According to LDA, wurtzite Si0.5Ge0.5 [P6_3mc] has an arithmetic mean of the Voigt and Reuss shear moduli of 62.16 GPa, a Young's modulus E in the Hill approximation of 150.3 GPa, a Hill-averaged Poisson ratio of 0.209, a Vickers hardness (empirical model) of 9.386 GPa and a longitudinal sound velocity v_l (polycrystalline) of 6.445 km/s.
According to PBE+D3(BJ), ordered Se1.5S5.5As [P-1] (under uniaxial strain of +0.8% in the [001] direction) has a theoretical E_g of 0.8 eV.
At the PBE+U level, CoNiO2 [R-3m] shows an average volume per atom of 9 A^3/atom.
According to PBEsol, Ba2O6SnTi [P4/mmm] ((110) biaxial strain, ε = +1.5%) has an out-of-plane strain ε_⊥ for the (110) orientation of -0.958 %.
At the MS2 level, ordered InSe0.25S0.75 [Pm] (+3.6% shear deformation between [001] and [010]) (remark: doubtful: the k-points may have missed a band edge, or a crossing of bands) shows a m_e* of 0.35 mₑ.
In the lab, NiO (R-3m) shows an ordered moment of 1.8 μB (NaCl type, rhombohedrally distorted, for Ni). According to PBEsol+U, nickel(II) oxide (NiO) [R-3m] has a highest spin moment of any atom of 1.625 μ_B.
According to PBE, Co7P5Sb2 [Cmc2_1] has a theoretical band gap on the k-point mesh, which may exceed the true gap (0 if below 0.1 eV) of 0.00 eV.
According to PBE, ordered Mg0.75Zn0.25O [Cmmm] (remark: without LO-TO splitting) has a maximum zone-center phonon frequency (no LO-TO splitting) of 546 cm-1.
At the r²SCAN level, P2Pb3Pt [P1] shows a density of electronic states g(E) within roughly 0.4 eV on either side of the Fermi level of 0.325 states/eV per atom.
At the r²SCAN level, ordered Hg0.5Zn0.5O [Cmmm] (under uniaxial strain of +3.6% in the [100] direction) shows a theoretical E_g of 0.0 eV.
At the CHGNet 0.3.0 (machine-learned potential) level, O3S3W2 [Cmmm] shows a minimum optical phonon frequency ω_min at the Γ point (imaginary modes negative) of -192.4 cm-1.
At the rigid-ion Morse (force field) level, ordered Ge0.5Si0.5O2 [Imm2] (at 2.5 GPa) shows an average volume per atom of 19 A^3/atom.
At the GW (G0W0@PBEsol) level, CdMgO4Zn2 [Amm2] ((001) biaxial strain, ε = +2.4%) shows a theoretical E_g of 1.6 eV.
According to rSCAN, CoCu3 [Cmmm] (under uniaxial strain of +3% in the [100] direction) has a net magnetic moment μ of 0.5 μB per atom.
According to LDA, NiAs-type magnesium sulfide has a theoretical E_g of 3.2 eV.
At the PBEsol level, HfN3Nb2 [I4/mmm] shows a density of electronic states g(E) within roughly 0.2 eV on either side of the Fermi level of 0.364 states/eV per atom.
According to r²SCAN, CGe3Si2Ta2 [Cmm2] (remark: doubtful: the cell's symmetry or starting geometry may have kept it from a lower structure) has a density of electronic states g(E) within roughly 0.4 eV on either side of the Fermi level of 0.426 states/eV per atom.
At the PBEsol level, Cd2O4SnZn [Pmm2] (remark: doubtful: it includes the strain energy of another functional's geometry) shows a heat of formation of -1.2 eV/atom.
According to PBE+D3(BJ), Ga4S2SeTe [P3m1] has a heat of formation of -0.5 eV/atom.
According to r²SCAN, CeZn5 [P6/mmm] (remark: doubtful) has a density of electronic states g(E) within roughly 0.2 eV on either side of the Fermi level of 0.627 states/eV per atom and a spin polarization P close to the Fermi level of 45.65 %.
At the PBEsol level, Hf2O6Ti [P-3m1] shows a unit-cell parameter a of 3.516 Å, a lattice parameter c of 8.478 Å, a crystallographic density D_x of 9.164 g/cm^3 and an average nearest-neighbour interatomic distance of 2.104 Å.
According to r2SCAN+rVV10, TaGe2Sb [P3m1] has a density of electronic states g(E) within roughly 0.4 eV on either side of the Fermi level of 0.467 states/eV per atom.
In experiments on FeRh (Pm-3m), the volume is 13.41 Å³/atom (diffraction). At the PBEsol level, B2 iron rhodium [Pm-3m] shows an average volume per atom of 13 A^3/atom.
According to PBEsol, Al5CuNi [R3m] has an average volume per atom of 14 A^3/atom.